First-principles data

PET-MAD-S 1.6 (machine-learned potential) run on copper monoselenide (CuSe) (space group #225) finished: mean atomic volume = 16.7 Å^3/atom; vs measured: CuSe (P63/mmc): volume = 19.31 Å³/atom (diffraction)